First-principles data

Crystal, Space group, Method, Atomic volume [Å³ per atom], experiment
ZnAs₂O₄, "P2₁/c, monoclinic", r2SCAN+rVV10, 14.1, volume 14.33 Å³/atom (diffraction)